Computed values

CdIn₂F₄ (space group I4/mmm) / CHGNet 0.3.0 (machine-learned potential) / softest optical mode frequency at q = 0 (negative if unstable): -60.07 cm⁻¹
α-Fe / DFT-PBE / net magnetization: 2.17 μB/atom [observed: saturation moment per atom 2.22 μB (from saturation magnetisation)]
Hf₃SrBa₂O₉ (space group Cmmm) / MACE-MPA-0+D3(BJ) (machine-learned potential) / ΔE_f: -3.62 eV/atom
fcc Au / DFT-PBEsol / elastic stiffness c44: 35.40 GPa [observed: C44 41.5 GPa (fcc, single crystal, 298 K)]
Sn₄Si₄C₅Ge₃ (space group Pm), -0.75% biaxial strain in the (100) plane / PET-OMat-S (machine-learned potential) / elastic strain energy: 1.016 meV atom⁻¹ / average in-plane normal stress (+ tensile, − compressive): -1.382 GPa
CuO (space group P6₃mc), at 2.5 GPa / DFT-PBEsol / V/N: 10.8 A^3/atom [observed: CuO (C2/c) at ambient pressure: volume 10.11 Å³/atom (diffraction)]
PbK₂BrF₆ (space group Fm3̄m) / LAK / calculated band-gap energy: 0.00 eV
Ti₂SrBaO₆ (space group I4mm), +4.5% shear strain between [001] and [100] / DFT-PBEsol (remark: doubtful) / hole effective mass (harmonic mean over directions): 1.281 m_0
AlCd₂AgO₄ (space group P2/m) / DFT-PBEsol / ΔE_f: -1.34 eV/atom
GeC (space group P63/mmc) / GFN1-xTB (tight binding) (remark: doubtful: it relaxed to a cell whose proportions differ from the given one's by over 8%) / calculated minimum direct band gap: 1.657 eV
TaS₂ (space group R3̄m) / PBE+D3(BJ) / length of lattice vector a: 3.328 Å / cell length c: 35.20 Å / D_calc: 7.229 g/cm^3 / average nearest-neighbor distance ⟨d_NN⟩: 2.466 Å / d_min(Ta–first shell): 2.465 Å / distance from tantalum to the furthest atom in its first coordination sphere: 2.467 Å [observed: a = 3.32 Å (γ, C19 type, X-ray diffraction); TaS2 (hexagonal, P63/mmc): density 6.86 g/cm³]
SiC₇ (space group P4̄3m) / GFN1-xTB (tight binding) / V/N: 7.0 A^3/atom
β-GeTe / DFT-PBEsol / ΔE_f: -0.09 eV/atom [observed: GeTe (R3m): formation enthalpy -33.5 kJ/mol]
InGaZnO4 (space group R3m), +1.6% biaxial strain in the (0001) plane, other dimensions held / DFT-PBE / calculated minimum direct band gap: 1.021 eV [observed: unstrained InGaZnO4 (R-3m): band gap 3.5 eV (single crystal)]
Al2PAs (space group Pm) / DFT-PBEsol / bulk modulus: 79 GPa
CoFe₄O₅ (space group I4/mmm) / DFT-PBEsol / length of lattice vector a: 2.992 Å / cell length c: 21.22 Å / D_calc: 6.335 g/cm^3 / average nearest-neighbor distance ⟨d_NN⟩: 2.093 Å / d_min(O–first shell): 2.043 Å / distance from oxygen to the furthest atom in its first coordination sphere: 2.196 Å
PbIrPAs (space group P3m1) / LAK / DOS within ~0.2 eV of E_F: 0.381 states/eV per atom / mean magnitude of the group velocity on the Fermi surface: 6.899 10⁵ m/s
KNbO3 (space group Pm-3m) / DFT-r2SCAN (remark: doubtful: it includes the strain energy of another functional's geometry) / ΔE_f: -2.68 eV/atom [observed: KNbO3 (orthorhombic perovskite, Amm2): formation enthalpy -1336 kJ/mol, or -2.769 eV/atom (powder, 298 K, oxide melt solution calorimetry with thermochemical cycle)]
Ge₃Si₃N₈ (space group P6̄), +1% biaxial strain in the (0001) plane / PET-OMAD-S (machine-learned potential) (remark: without LO-TO splitting) / highest Γ-point phonon frequency: 948 cm⁻¹
TaPb₂FeSe₆ (space group Fm3̄m) / LDA+U / net magnetization: 0.46 μB/atom
AlCu₃Pd₃Fe (space group P4̄m2) / DFT-PBEsol / V/N: 13.0 A^3/atom
MgNaAs (space group P4/nmm), -0.5% uniaxial strain along [100] / DFT-PBEsol / calculated band-gap energy: 1.00 eV
Sn₃Si (space group P4̄m2) / DFT-PBEsol / bulk modulus: 50 GPa
W4S3Se5 (space group P3m1) / rev-vdW-DF2 / V/N: 19.8 A^3/atom